{"compound": "rock-salt aluminium arsenide", "system": "neutral vacant As site (VAs), 54-atom cell", "method": "DFT (PBEsol)", "remark": "doubtful", "N(E) within ~0.4 eV of E_F [states/eV per atom]": 0.302}
{"compound": "rhombohedral ordered In0.4Ga0.4Al0.2As", "space_group": "R3m, rhombohedral", "system": "neutral Al-on-As antisite (AlAs) (next to 1 Al and 3 In), 40-atom cell, from the pure elements", "method": "revPBE", "remark": "doubtful: it includes the strain energy of another functional's geometry", "defect formation enthalpy ΔH_f [eV]": 2.27}
{"compound": "MnMoO4", "space_group": "P2/c", "method": "hybrid DFT (HSE06)", "remark": "not the ground state", "largest single-site spin moment (m_max) [μB]": 2.631}
{"compound": "orthorhombic TiSi (titanium monosilicide)", "space_group": "Cmmm, orthorhombic", "system": "(010)-oriented surface, 6.3 Å film", "method": "DFT (r2SCAN)", "N(E) within ~0.2 eV of E_F [states/eV per atom]": 0.693}
{"compound": "monoclinic Si5C3Ge2", "space_group": "Cm, monoclinic", "system": "neutral Ge-on-Si antisite (GeSi) (site 1 of 5), 30-atom cell", "method": "DFT (PBE)", "N(E) within ~0.4 eV of E_F [states/eV per atom]": 0.227}
{"compound": "monoclinic CoCu(001)", "space_group": "P2/m, monoclinic", "system": "6.1 Å film", "method": "RPBE", "N(E) within ~0.2 eV of E_F [states/eV per atom]": 0.882, "spin polarization near the Fermi level [%]": -65.62, "largest single-site spin moment (m_max) [μB]": 1.651}
{"compound": "orthorhombic LiMgN (lithium magnesium nitride)", "space_group": "Pnma, orthorhombic", "experiment": "a = 7.159, b = 3.507, c = 5.014 Å (powder, on the paper's own axes); LiMgN (antifluorite type): density = 2.41 g/cm³", "method": "DFT (PBEsol)", "unit cell dimension a [Å]": 7.155, "length of lattice vector b [Å]": 3.480, "c-axis length [Å]": 4.990, "mass per unit volume [g/cm3]": 2.419, "avg. NN distance r_NN [Å]": 2.102, "shortest interatomic distance d_min [Å]": 2.094}
{"compound": "wurtzite AlP", "space_group": "P63mc", "system": "(10-10) surface, 16.7 Å film", "method": "DFT (r2SCAN)", "remark": "doubtful: it includes the strain energy of another functional's geometry", "surface energy [J/m2]": 0.92}
{"compound": "trigonal ordered ZnS0.75Se0.25", "space_group": "P3m1, trigonal", "method": "DFT (LDA)", "unit cell dimension a [Å]": 3.786, "c-axis length [Å]": 12.42}
{"compound": "orthorhombic IrCoNiCu(110)", "space_group": "Pmm2, orthorhombic", "system": "4.2 Å film", "method": "DFT (PBE)", "surface energy [J/m2]": 1.87}
{"compound": "Ba2MnO3", "space_group": "C2/c", "system": "Ga substituting for Mn, 1 in 4", "method": "r²SCAN+rVV10", "remark": "not the ground state", "total magnetization of the cell [μB]": 14, "largest single-site spin moment (m_max) [μB]": 3.787}
{"compound": "orthorhombic ordered Cd0.5Zn0.5O", "space_group": "Pmn21, orthorhombic", "method": "DFT (PBEsol)", "calculated HOMO-LUMO gap [eV]": 0.064}
{"compound": "rhombohedral NaInSe2(11-20)", "space_group": "R-3m, rhombohedral", "system": "7.9 Å film", "method": "hybrid DFT (HSE06)", "ionization potential [eV]": 6.05}
{"compound": "monoclinic HfSn2Se6", "space_group": "C2/m, monoclinic", "system": "sheet, 2 layers", "method": "HSE06@PBE", "conduction band minimum below the vacuum level [eV]": 5.36}
{"compound": "cubic NiCu2Al(110)", "space_group": "F-43m, cubic", "system": "4.0 Å film", "method": "DFT (PBEsol)", "surface energy [J/m2]": 1.80}
{"compound": "cubic SrHg", "space_group": "Pm-3m, cubic", "system": "In incorporated on the Hg sublattice (InHg), 1 in 16", "method": "WC", "N(E) within ~0.4 eV of E_F [states/eV per atom]": 0.607}
{"compound": "fluorite-type LuH2", "space_group": "Fm-3m", "system": "neutral C interstitial, 24-atom cell", "method": "DFT (LDA)", "N(E) within ~0.4 eV of E_F [states/eV per atom]": 0.129}
{"compound": "rutile hafnium(IV) oxide", "system": "N incorporated on the O sublattice (NO), 1 in 16", "method": "WC", "total magnetization of the cell [μB]": 1, "largest single-site spin moment (m_max) [μB]": 0.770}
{"compound": "D03 triiron silicide", "experiment": "ordered moment = 2.2 μB (for Fe)", "method": "DFT (PBEsol)", "N(E) within ~0.2 eV of E_F [states/eV per atom]": 0.828, "avg. Fermi velocity v_F [10⁵ m/s]": 2.273, "spin polarization near the Fermi level [%]": 3.57, "largest single-site spin moment (m_max) [μB]": 2.464}
{"compound": "tetragonal TiTaC2", "space_group": "P4/mmm, tetragonal", "method": "DFT (LDA)", "N(E) within ~0.2 eV of E_F [states/eV per atom]": 0.305, "avg. Fermi velocity v_F [10⁵ m/s]": 6.676}
{"compound": "wurtzite InP", "space_group": "P63mc", "system": "(10-10) surface, 7.2 Å film", "experiment": "InP (zinc blende, F-43m): electron affinity = 4.38 eV (300 K)", "method": "HSE06@PBE", "conduction band minimum below the vacuum level [eV]": 3.73}
{"compound": "orthorhombic ordered PdGe0.5Si0.5", "space_group": "Pmn21, orthorhombic", "system": "under -3% of biaxial strain in the (010) plane (on the ordered crystal's own axes)", "method": "LAK", "N(E) within ~0.4 eV of E_F [states/eV per atom]": 0.233}
{"compound": "rhombohedral ScTiC2", "space_group": "R-3m, rhombohedral", "method": "WC", "N(E) within ~0.4 eV of E_F [states/eV per atom]": 0.420}
{"compound": "orthorhombic Cd3F2Br3Cl", "space_group": "Fmm2, orthorhombic", "method": "SevenNet-0 (machine-learned potential)", "formation energy per atom [eV per atom]": -1.29}
{"compound": "YScSiO5", "space_group": "C2", "system": "F substituting for O (site 3 of 10), 1 in 20", "method": "r²SCAN+D3(BJ)", "total magnetization of the cell [μB]": 1, "largest single-site spin moment (m_max) [μB]": 0.271}
{"compound": "rhombohedral ordered InAs0.4Sb0.6", "space_group": "R3m, rhombohedral", "method": "DFT (PBEsol)", "formation energy per atom [eV per atom]": -0.10}
{"compound": "tetragonal K2PtCl4 (dipotassium tetrachloroplatinate)", "space_group": "P4/mmm, tetragonal", "system": "neutral vacant K site (VK), 28-atom cell", "method": "BLYP", "total magnetization of the cell [μB]": 1, "largest single-site spin moment (m_max) [μB]": 0.151}
{"compound": "cubic Ti3AlC", "space_group": "Pm-3m, cubic", "method": "DFT (PBEsol)", "N(E) within ~0.4 eV of E_F [states/eV per atom]": 0.663}
{"compound": "RhPtO4", "space_group": "Cmmm", "system": "(010) surface, 12.8 Å film", "method": "DFT (PBEsol)", "surface energy [J/m2]": 1.08}
{"compound": "CaPd2As2", "system": "(100) film, about 9 Å thick (on the ordered crystal's own axes), with Ge for the outermost As", "method": "DFT (PBEsol)", "remark": "doubtful", "N(E) within ~0.2 eV of E_F [states/eV per atom]": 0.542}
{"compound": "L11 NiCu(11-20)", "system": "6.2 Å film", "method": "DFT (PBEsol)", "remark": "doubtful", "total magnetic moment per atom [Bohr magnetons per atom]": 0.18}
{"compound": "SrCo2As2", "space_group": "I4/mmm", "system": "(101) surface, 3.7 Å film", "method": "optB88-vdW", "calculated band gap [eV]": 0.00}